Simulation summary

## Sr2MnN2O8 (No. 12)
r²SCAN results
average volume per atom: 13.4 Å³/atom

## Pt7Si (No. 225)
OFR2 results
average volume per atom: 14.8 Å³/atom

## GeH3BCl5PSi (P21/m), at 1 GPa
r²SCAN+D3(BJ) results
average volume per atom: 21.5 Å³/atom

## M'-YTaO4 (P2/c)
HSE results
average volume per atom: 12.3 Å³/atom
observed: volume = 12.25 Å³/atom (diffraction)

## Ca2In (No. 189)
BEEF-vdW results
average volume per atom: 34.2 Å³/atom
observed: Ca2In (Pnma): volume = 32.53 Å³/atom (diffraction)

## Cu2AuTe6 (P-31m)
HSE results
average volume per atom: 24.2 Å³/atom

## AgSbS16F6 (No. 15), under an applied pressure of 0.5 GPa
DFT-LDA results
average volume per atom: 19.0 Å³/atom
observed: AgSbS16F6 (C2/c) at ambient pressure: volume = 21.92 Å³/atom (diffraction)

## Nb2P3 (Cmcm)
PET-MAD-S 1.6 (machine-learned potential) results
average volume per atom: 16.0 Å³/atom

## RuCo5 (No. 189)
r²SCAN results
average volume per atom: 11.4 Å³/atom

## cubic SrSnO3 (Pm-3m), +3% biaxial strain in the (111) plane
AM05 results
average volume per atom: 14.0 Å³/atom
observed: unstrained SrSnO3 (Pnma): volume = 13.13 Å³/atom (diffraction)

## Pb3Sn2SeTe4 (Imm2)
GGA-PBEsol results
average volume per atom: 31.5 Å³/atom

## VHf2TaSi4 (Pmmm), at 6 GPa
r²SCAN results
average volume per atom: 15.2 Å³/atom